CHGNet 0.3.0+D3(BJ) (machine-learned potential) gives orthorhombic silicon(IV) selenide a lowest optical phonon frequency at Γ (imaginary shown as negative) of 52.81 1/cm.
PET-MAD-S 1.6+D3(BJ) (machine-learned potential) predicts that Tl2PbSnICl5 (Pmmm) has a lowest optical phonon frequency at Γ (imaginary shown as negative) of -97.79 1/cm.
DFT (r2SCAN) predicts that FeSi-type RuSi (P213) has an atomic volume of 13.1 Å^3/atom.
DFT-PBEsol gives rhombohedral MgHgBe3S5 (R3m, #160) a calculated density of 3.864 g/cm³, a nearest-neighbor distance averaged over all atoms of 2.161 Å, a cell parameter a of 3.640 Å, a unit-cell parameter c of 46.31 Å and an average distance from the Be site to its 4 nearest neighbors of 2.165 Å.
DFT-PBE predicts that orthorhombic RuCuCo (Imm2, #44) has an atomic volume of 12.2 Å^3/atom.
DFT-PBEsol predicts that AlB2-type niobium diboride (P6/mmm, #191) (under 2.5 GPa) has a calculated energy gap of 0.00 eV. Measurements on NbB2 (AlB2 type, P6/mmm) at ambient pressure find a band gap of 0 eV (a metal, no gap).
PW91 gives hexagonal ZnGeN2 (zinc germanium dinitride) (P-6m2, #187) (under 1.5 GPa) an electronic density of states near the Fermi level (within about 0.2 eV) of 0.378 states/eV per atom.
SevenNet-l3i5 (machine-learned potential) gives SrPbHf2O6 (Fm-3m) an arithmetic mean of the Voigt and Reuss shear moduli of 89.39 GPa, an E_Hill of 227.0 GPa, an elastic constant C11 of 327.9 GPa, an elastic constant C12 of 82.80 GPa, an elastic constant C44 of 72.23 GPa and a polycrystalline Poisson's ratio ν (Hill average) of 0.270.
optB86b-vdW predicts that TaWO4 (P-6m2) (+0.75% biaxial strain in the (0001) plane) has a calculated energy gap of 0.00 eV.
PBE+SOC predicts that orthorhombic InGaPAs (Pmm2, #25) has a calculated energy gap of 0.32 eV.
SevenNet-l3i5 (machine-learned potential) predicts that orthorhombic Al4NAs3 (Amm2, #38) has a formation energy of -0.48 eV/atom.
DFT-PBEsol gives GeSi3 (Cm) (+1% uniaxial strain along [100], other dimensions held) (remark: doubtful) an electron band mass of 0.27 m_0.
MACE-MPA-0 (machine-learned potential) gives InBi (Pm-3m) a relative energy vs. the Immm polymorph of 39.20 meV per atom.
PET-MAD-S 1.6 (machine-learned potential) gives orthorhombic BeGeCTe (I2_12_12_1, #24) a bulk elastic modulus of 95 GPa.
GFN1-xTB (tight binding) predicts that trigonal In2Ga3AlN6 (P3m1, #156) has an atomic volume of 14.2 Å^3/atom.
vdW-DF-cx predicts that β-trisilicon tetranitride (remark: doubtful: it includes the strain energy of another functional's geometry) has a formation energy of -1.33 eV/atom. Measurements on it find a formation enthalpy of -1.226 eV/atom (powder, 298.15 K, fluorine combustion calorimetry).
PBE0@PBE gives a sheet of HfNBr (+2% biaxial strain in its plane) a VBM depth below vacuum of 7.27 eV.
PW91 predicts that a 2D slab of WSeTe (remark: doubtful) has a VBM depth below vacuum of 4.61 eV.
optB88-vdW predicts that 2H-tungsten(IV) selenide (+2% strain along the [1-100] axis, no transverse cell relaxation) has a hole eff. mass (directional harmonic avg.) of 0.758 m_0. As measured, WSe2 (1H monolayer, P63/mmc) has a hole mass of 0.42 m_e (monolayer, doped, scanning SET compressibility).
revPBE+D3(BJ) predicts that cubic AuHg3 (Pm-3m, #221) (remark: doubtful: the cell is unstable against strain in DFT) has an elastic constant C11 of 77.36 GPa, an elastic constant C12 of 64.28 GPa and an elastic constant C44 of -16.79 GPa.
DFT (r2SCAN) gives HfGeTiO6 (Imm2) a calculated density of 7.539 g/cm³, a nearest-neighbor distance averaged over all atoms of 2.030 Å, a cell parameter a of 3.530 Å, a b of 4.875 Å, a unit-cell parameter c of 10.11 Å and an average distance from the Ge site to its 8 nearest neighbors of 2.072 Å.
DFT (LDA) gives WMoSe2Te2 (P-6m2) (remark: without LO-TO splitting) a highest phonon wavenumber at q = 0 (without LO–TO splitting) of 337 1/cm.
DFT (LDA) predicts that YSi2 (P6/mmm) (+3% biaxial strain in the (0001) plane) (remark: without LO-TO splitting) has a highest phonon wavenumber at q = 0 (without LO–TO splitting) of 358 1/cm.
rev-vdW-DF2 predicts that cubic RhAl3 (Pm-3m, #221) has a bulk elastic modulus of 136 GPa.
DFT-PBEsol gives TiMoN2 (Pmm2) (-1% biaxial strain in the (100) plane) a distance from nitrogen to the furthest atom in its first coordination sphere of 2.145 Å and a (100) out-of-plane strain of 0.361 %.
DFT (r2SCAN) predicts that rhombohedral B6N5Sb (R32, #155) (remark: doubtful: it includes the strain energy of another functional's geometry) has a formation energy of -0.35 eV/atom.
DFT-PBEsol gives tetragonal MnAu2 (I4/mmm, #139) a cell parameter a of 3.341 Å, a unit-cell parameter c of 8.597 Å, a calculated density of 15.54 g/cm³ and a nearest-neighbor distance averaged over all atoms of 2.738 Å. In the lab, it shows a = 3.359, c = 8.746 Å (C11b) and a density of 15.33 g/cm³ (body-centred tetragonal, powder, Debye-Scherrer X-ray diffraction).
DFT-PBE gives Ba2SnTiO6 (P4/mmm) (+3% uniaxial strain along [100], other dimensions held) an electron band mass of 0.28 m_0.
PET-OMAD-S (machine-learned potential) gives ZrTaSi4 (F222) an arithmetic mean of the Voigt and Reuss shear moduli of 106.5 GPa and an E_Hill of 258.1 GPa.
PET-MAD-S 1.6 (machine-learned potential) predicts that B2 MgPd (+3% strain applied along the [001] axis) (remark: without LO-TO splitting) has a highest phonon wavenumber at q = 0 (without LO–TO splitting) of 244 1/cm.
PET-OMat-S (machine-learned potential) gives monoclinic PtPd3Si4 (Pm, #6) an atomic volume of 15.2 Å^3/atom.
DFT-PBEsol gives trigonal Sc3GaAs4 (P3m1, #156) an elastic constant C44 of 15.80 GPa and a polycrystalline Poisson's ratio ν (Hill average) of 0.434.